Computed values

formula & space group & case & method & result & experiment \\
\hline
Hf$_{2}$Y$_{2}$N$_{3}$F$_{2}$ & R-3m, No. 166 & - & DFT-r2SCAN & mass per unit volume 8.62 g/cm³; energy relative to the most stable decomposition products 147 meV atom⁻¹; crystal binding energy relative to isolated atoms 6.63 eV per atom; total DOS at the Fermi energy 0.29 per eV per atom & - \\
Be$_{8}$Se$_{3}$S$_{5}$ & P3m1, No. 156 & (11-20) face & DFT-r2SCAN & valence band maximum below the vacuum level 6.2 eV & - \\
GaNi$_{6}$Ge$_{2}$Sb & Pmc2$_{1}$, No. 26 & - & DFT-r2SCAN & energy relative to the most stable decomposition products 26 meV atom⁻¹; total DOS at the Fermi energy 0.56 per eV per atom & - \\
MgNiAl6Nb2V6O32 & R3 & - & DFT-HSE06 & calculated E$_{g}$ 2.5 eV & - \\
Sn$_{2}$InNi$_{2}$Sb & R-3m, No. 166 & - & DFT-PBEsol & modulus of elasticity in shear 33 GPa; tensile modulus 90 GPa & - \\
PbRb$_{8}$Br$_{7}$ & P-43m, No. 215 & - & r2SCAN+rVV10 & net magnetization 0.0 μB per atom & - \\
Ni$_{2}$GeAs$_{2}$TeO$_{12}$ & P312, No. 149 & - & DFT-HSE06 & average volume per atom 11 Å³/atom & - \\
In$_{2}$MgPbNa$_{4}$Se$_{2}$S$_{6}$ & P2/m, No. 10 & - & DFT-r2SCAN & enthalpy of formation -1.0 eV per atom & - \\
Mo$_{7}$ZrN$_{8}$ & P3m1, No. 156 & - & DFT-r2SCAN & enthalpy of formation -0.6 eV per atom & - \\
Tl$_{2}$Pt & I4/mcm, No. 140 & - & r2SCAN+rVV10 & average volume per atom 22 Å³/atom & volume 21.58 Å³/atom (diffraction) \\
corundum-type Ga$_{2}$O$_{3}$ & - & ion: Cu, by: interstitial, directions: 1 & r2SCAN (on a learned potential's structures, which DFT didn't relax again where its forces were small, with any size correction from that potential's own relaxations) & interstitial Cu migration barrier along the lowest-energy path 1.26 eV & - \\
NbAlCa$_{2}$O$_{6}$ & R-3, No. 148 & (01-12) face & DFT-r2SCAN & E$_{surf}$ 1.4 J/m^2 & - \\